| Formula | Space group | Case | Theory | Volume [Å³/atom] | measured |
|---|---|---|---|---|---|
| Cs2NaCoC6N6 | Fm-3m, #225 | - | r2SCAN meta-GGA | 20.0 | - |
| Sr2OTe | P4/nmm, #129 | at 2 gigapascals | HSE06 hybrid DFT | 26.2 | - |
| Hf2Se3 | C2/m | - | r2SCAN meta-GGA | 22.5 | - |
| AsN9 | R-3, #148 | - | rev-vdW-DF2 | 14.8 | - |
| C28H14Cl2N4 | P-1, #2 | - | r2SCAN+D3(BJ) | 10.6 | volume = 11.19 Å³/atom (274 K, diffraction) |
| GaAlSTeSe | P1, #1 | ordering with P1 symmetry, 71% of pairs unlike | r2SCAN meta-GGA | 26.8 | - |
| TiCo3 | R-3m, #166 | - | DFT (PBEsol) | 11.2 | TiCo3 (Pm-3m): volume = 11.38 Å³/atom (diffraction) |
| C18H8B2N4O4 | P-1 | at 2 GPa | HSE06+D3(BJ) | 10.0 | C18H8B2N4O4 (P-1) at ambient pressure: volume = 11.64 Å³/atom (173 K, diffraction) |
| CaSiH6 | R-3, #148 | - | PET-MAD-S 1.6 (machine-learned potential) | 9.6 | - |
| ZrNbCN | Pmma | - | TM | 11.6 | - |
| CaCoS2O8 | C2/m, #12 | under uniaxial strain of +1% in the [100] direction | r2SCAN meta-GGA | 12.3 | - |
| UCo2Ni2In | Imm2, #44 | - | DFT (PBEsol) | 13.6 | - |
| Nb3SnTe6 | P6322, #182 | - | MACE-MPA-0 (machine-learned potential) | 29.1 | - |
| YMgAl4 | F-43m, #216 | - | DFT-LDA | 18.8 | - |
| Ru2Al3 | I4/mmm | at 7.5 GPa | DFT (PBEsol) | 13.0 | - |
| PuNi5 | P6/mmm, #191 | - | DFT (PBEsol) | 13.0 | volume = 13.62 Å³/atom (diffraction) |
| ordered Cd0.2Hg0.8Se | I-4, #82 | biaxially strained by -4.5% in the (001) plane | r2SCAN meta-GGA | 28.7 | - |
| Cd3ZnS2Te2 | R3m, #160 | biaxially strained by +0.5% in the (0001) plane | HSE06 hybrid DFT | 28.8 | - |
| SnGeSeTe | Pm, #6 | biaxially strained by -3% in the (001) plane | r2SCAN+rVV10 | 26.7 | - |
| potassium antimony hexafluoride (KSbF6) | Fm-3m, #225 | under uniaxial strain of +1% in the [001] direction | r2SCAN meta-GGA | 23.1 | - |
| MgTiF6 | R-3 | - | HISS | 14.1 | - |
| Ca4ZnO5 | I4, #79 | biaxially strained by +1% in the (001) plane | HSE06 hybrid DFT | 13.3 | - |
| Cd2ZnS2Se | P3m1, #156 | at 1.5 gigapascals | PET-MAD-S 1.6 (machine-learned potential) | 23.8 | - |
| TlIBr6 | P-1, #2 | - | r2SCAN meta-GGA | 37.6 | - |
| LaCuGa3 | I4mm, #107 | under uniaxial strain of +2% in the [110] direction | DFT (PBEsol) | 18.7 | unstrained LaCuGa3 (I4mm): volume = 19.17 Å³/atom (293 K, diffraction) |
| K4NiPdS4 | C2/m, #12 | biaxially strained by -3.6% in the (001) plane | r2SCAN meta-GGA | 22.3 | - |
| Cd6Mg2Se5Te3 | P3m1, #156 | - | GAM | 33.2 | - |
| Cd4CuO5 | I4/m | - | DFT (PBEsol) | 12.3 | - |
| tetragonal yttrium orthoniobate | - | biaxially strained by -1% in the (001) plane | r2SCAN meta-GGA | 12.2 | unstrained YNbO4 (C2/c): volume = 12.36 Å³/atom (diffraction) |
| W2Ru6SiGe3 | I4mm, #107 | - | DFT (PBEsol) | 13.6 | - |
| Ag2SnSe2Te | Cmc21, #36 | at 1 gigapascals | HSE06 hybrid DFT | 29.3 | - |
| C2H4N2S2 | P21/c | - | PET-MAD-S 1.6+D3(BJ) (machine-learned potential) | 12.0 | - |